First-principles data

Task: estimate the v2-sregTM result for the (010) facet of monoclinic C4 Hf1 Mo1 Zr2 (space group C2/m, no. 12) (8.1 Å slab).
Answer: work function 3.46 eV

Task: estimate the DFT (r2SCAN) result for Sc3Ir2NiSn3 (space group P-62m) (remark: doubtful).
Answer: DOS within ~0.4 eV of EF 0.271 states/eV per atom

Task: estimate the DFT (r2SCAN) result for zinc incorporated on the germanium sublattice in A15 niobium-germanium (space group Pm3̄n, no. 223) (1-in-8 replacement).
Answer: a 5.147 angstrom, average nearest-neighbor distance at the 12-coordinate dopant site 2.900 angstrom and relative change in volume per atom 0.041 %

Q: What does hybrid DFT (HSE06) give for the (100) facet of tetragonal Al5 Mn2 Sc1 (space group I4/mmm, no. 139) (9.8 Å slab)?
A: The net spin moment is 0.91 Bohr magnetons per atom.

Q: What does hybrid DFT (HSE06) give for the neutral tellurium vacancy (site 1 of 2) in monoclinic Ge2 P1 Sc6 Te3 (space group C2/m, no. 12) (36-atom supercell, elemental reference states) (remark: doubtful: it includes the strain energy of another functional's geometry)?
A: The defect formation enthalpy ΔHf is 3.82 eV.

Q: What does LAK give for vanadium incorporated on the niobium sublattice in trigonal C1 Nb1 Ta1 (space group P3m1, no. 156) (V doping level: 16.7%)?
A: The DOS within ~0.4 eV of EF is 0.291 states/eV per atom.

Q: What does DFT-PBEsol give for barium incorporated on the lanthanum sublattice in LTO La₂NiO₄ (Ba doping level: 25%) (remark: doubtful: the moment doesn't fit the electron count, so bands are partly filled on this k-mesh)?
A: The DOS within ~0.4 eV of EF is 0.251 states/eV per atom, the spin polarization around the Fermi energy is -32.60 %, the net spin magnetic moment per cell is 0.583 μ_B and the largest local spin magnetic moment μ_spin is 0.871 μ_B.

Q: What does hybrid DFT (HSE06) give for tin incorporated on the selenium sublattice in zinc-blende mercuric selenide (space group F4̄3m, no. 216) (Sn doping level: 6.25%) (remark: doubtful: a hybrid seldom loses a moment, so this one has probably kept a false state from its start)?
A: The computed widest DOS gap near the Fermi level EF is 0.237 eV, the computed energy gap between occupied and unoccupied states is 0.000 eV, the net spin magnetic moment per cell is 0.000 μ_B and the largest local spin magnetic moment μ_spin is 0.000 μ_B.
In experiments on undoped HgSe (F-43m), the band gap is 0.0 eV (zero-gap material).

Task: estimate the r2SCAN+SOC result for tetragonal Ag1 Pd1 Zr1 (space group I4mm, no. 107).
Answer: DOS within ~0.2 eV of EF 0.425 states/eV per atom and mean Fermi speed 4.891 10⁵ m/s

Task: estimate the vdW-DF-C09 result for the (100) facet of orthorhombic BaCoO₃ (barium cobaltite) (space group Cmcm, no. 63) (11.4 Å slab).
Answer: DOS within ~0.2 eV of EF 0.843 states/eV per atom, spin polarization around the Fermi energy -47.65 % and largest local spin magnetic moment μ_spin 1.393 μ_B

Task: estimate the DFT-PBEsol result for tetragonal Ag1 Bi1 O1 Se1 (space group P4/nmm, no. 129).
Answer: C13 57.85 GPa, C33 100.5 GPa, C44 36.04 GPa, isotropic Poisson ratio (VRH) 0.306, longitudinal wave speed cL in a polycrystal 3.793 km/s and vt (polycrystal) 2.004 km/s

Task: estimate the PET-OMat-S (machine-learned potential) result for tetragonal Hf5 N8 V2 Zr1 (space group P4mm, no. 99).
Answer: formation energy from the elements -1.58 eV atom⁻¹

Task: estimate the r2SCAN+rVV10 result for an isolated sheet of rhombohedral Ge1 O3 Sn1 (space group R3̄, no. 148) (layer number N = 1).
Answer: avg. NN distance rNN 1.935 angstrom, distance between the outermost atomic planes 4.410 angstrom and a 4.919 angstrom

Q: What does DFT (r2SCAN) give for the neutral copper vacancy (next to 4 Ag and 8 Cu) in tetragonal Ag1 Cu3 (space group P4/mmm, no. 123) (periodic cell with 32 atoms)?
A: The mean outward relaxation of the nearest neighbours around the defect is -0.025 angstrom and the largest host-atom relaxation distance is 0.073 angstrom.

Q: What does DFT-PBEsol give for Sc5Si3 (space group P63/mcm)?
A: The a is 7.826 angstrom and the lattice parameter c is 5.751 angstrom.
Experimentally, it has a = 7.861, c = 5.812 Å (cell quoted from ICSD entry 23932).

Q: What does PET-OMAD-S (machine-learned potential) give for the (001) facet of orthorhombic C1 Zn1 Zr2 (space group Cmcm, no. 63) (6.8 Å slab)?
A: The surface formation energy is 1.67 J/m^2.